Computed values

- CoRuSi2 [P4mm]: GGA-PBE calculated E_g 0.00 eV
- Cs3Rb2Br2I3 [I4/mmm], +1.6% uniaxial strain along [001]: r2SCAN+rVV10 calculated E_g 4.17 eV
- SnZnSSe [P-6m2], external pressure of 2 GPa: revTPSS calculated E_g 0.64 eV
- CdSSe4 [Pmn21]: HSE06@PBE calculated E_g 1.45 eV
- GeSiC2 [P-6m2]: HSE calculated E_g 1.11 eV
- BaSrTi2O6 [P4/mmm]: HSE03 calculated E_g 2.92 eV; vs observed: Ba0.5Sr0.5TiO3 (alloy, Pm-3m): optical gap 3.96 eV (film)
- In2Al3As4Sb [Cm], in the Ga2Al3As4Sb lattice: LAK calculated E_g 1.42 eV
- ScPb2NbO6 [Amm2], (001) plane strained biaxially by +1%: LAK calculated E_g 3.21 eV; vs observed: unstrained ScPb2NbO6 (alloy, Pm-3m): band gap 3.2 eV (optical absorption edge)
- VOCl [Pmmn], -1.6% biaxial strain in the (001) plane: LAK calculated E_g 0.32 eV; vs observed: unstrained VOCl (orthorhombic layered oxyhalide (FeOCl type), Pmmn): band gap 2.0 eV (optical absorption)
- CaMg2Sb2 [P-3m1]: RPBE calculated E_g 1.02 eV
- HfZrSe4, two-dimensional (2D) nanosheet: HSE06@PBE calculated E_g 1.32 eV
- ZrSnHf2Si4O16 [Immm], (001) plane strained biaxially by -1.2%: HSE06@PBE calculated E_g 4.12 eV
- SrMnSbF [P4/nmm]: GGA-PBE calculated E_g 0.54 eV
- CaPbTi2O6 [Pmm2]: HSE calculated E_g 3.90 eV
- Al3B5N8 [Pmm2], external pressure of 4 GPa: HSE06@PBE calculated E_g 3.88 eV
- HgI [Fm-3m]: WC calculated E_g 0.00 eV; vs observed: HgI (I4/mmm): band gap 2.37 eV (at 300 K, by optical absorption, on a single crystal)
- Y2O2Se [P-3m1], under uniaxial strain of -1% in the [0001] direction: GGA-PBE calculated E_g 2.22 eV
- In6GaSbAs6 [R3m], at 0.5 GPa: GGA-PBEsol calculated E_g 0.00 eV
- K2Li2TeSe3 [P3m1], external pressure of 0.5 GPa: HSE06@PBE calculated E_g 1.24 eV
- BaFeO3 [Pm-3m], under +0.75% shear between [001] and [110]: HSE calculated E_g 0.00 eV
- Li4ZrCO6 [C2]: r2SCAN+rVV10 calculated E_g 4.99 eV
- Cs2AgAuCl6 [Fm-3m]: HSEsol calculated E_g 0.00 eV
- A15 Mo3Ga [Pm-3n], (001) plane strained biaxially by +1%: LDA calculated E_g 0.00 eV; vs observed: unstrained Mo3Ga (Pm-3n): band gap 0 eV (a metal, no gap)
- Au2AgPb [P-6m2], external pressure of 0.5 GPa: LDA calculated E_g 0.00 eV